Calculated properties

At the PBEsol level, Hf4V4SiGe3 [Amm2] (remark: doubtful: it relaxed to a cell whose proportions differ from the given one's by over 8%) shows a cell volume per atom of 15.9 Å³/atom.

At the r2SCAN level, gold substituting for thallium in YPdTl [P31m] (1 of 9 replaced) shows a cell length a of 7.770 Å, a cell length c of 3.761 Å, an average distance from the impurity site to the 4 nearest atoms of 2.869 Å and a volume change per atom of -0.825 %.

According to HSE06, Ga3AlP3Sb(11-20) [R3m] (slab thickness = 6.0 Å) has a calculated smallest direct gap of 0.817 eV.

At the r2SCAN level, Ta2WMn [Pmma] shows an electronic DOS in a window of about ±0.4 eV centered on the Fermi energy of 0.526 states/eV per atom, a Hill shear modulus of 111.5 GPa, an isotropic Young's modulus in the Voigt–Reuss–Hill (VRH) scheme of 291.4 GPa, a polycrystalline Poisson's ratio ν (Hill average) of 0.307, an isotropic aggregate V_P of 4.999 km/s and a polycrystalline shear wave velocity of 2.637 km/s.

According to rev-vdW-DF2, lead substituting for indium in La6In2NF [Fm-3m] (1 of 8 replaced) has an electronic DOS in a window of about ±0.4 eV centered on the Fermi energy of 0.674 states/eV per atom.

According to r2SCAN, YAP (yttrium monoaluminate) has a cell volume per atom of 10.2 Å³/atom. As measured, YAlO3 (P63/mmc) has a volume of 12.34 Å³/atom (diffraction).

According to BLYP, iron substituting for ruthenium in RuIr2Cu2Al4 [C2] (1 of 4 replaced) has an electronic DOS in a window of about ±0.4 eV centered on the Fermi energy of 0.615 states/eV per atom, a spin polarization around the Fermi energy of -1.44 %, a total spin moment m_s of the cell of 3.462 μ_B and a max. atomic spin moment m_s of 1.999 μ_B.

At the HSE06 level, 2H delafossite copper aluminum dioxide shows a calculated smallest direct gap of 3.951 eV.

At the PBEsol level, a neutral titanium monovacancy (next to 3 N) in Ti4BN2 [Cmcm] (simulation box of 42 atoms) shows an electronic DOS in a window of about ±0.4 eV centered on the Fermi energy of 0.504 states/eV per atom.

According to optPBE-vdW, a neutral yttrium monovacancy (6-fold site) in Y8Si3Te3Se [R-3m] (simulation box of 30 atoms) has an electronic DOS in a window of about ±0.4 eV centered on the Fermi energy of 0.478 states/eV per atom.

At the PBEsol+D3 level, bismuth substituting for sulfur in stannite Ag2CdSnS4 (1 of 16 replaced) (remark: doubtful: it includes the strain energy of another functional's geometry) shows a substitutional energy of 1.93 eV.

At the r²SCAN+rVV10 level, bismuth substituting for lanthanum in LaSbO4 (lanthanum orthoantimonate) [C2/c] (1 of 8 replaced) shows a substitutional energy of 6.37 eV.

At the HSE06 level, neutral antisite gold on the yttrium sublattice in LaYAuZn [P4mm] (simulation box of 32 atoms) shows an electronic DOS in a window of about ±0.4 eV centered on the Fermi energy of 0.660 states/eV per atom.

According to HSE06, Co2Ni2GeSi3 [Fmm2] has a net magnetic moment μ of 0.15 μ_B/atom.

According to r2SCAN, a (110)-oriented film of Zr2MnRh (approx. thickness 11 Å, Ti instead of the outermost Mn) (remark: doubtful) has a work function φ of 4.03 eV.

At the r2SCAN level, CaNiPN(100) [P4/nmm] (slab thickness = 9.0 Å) shows a calculated band gap E_g of 0.00 eV.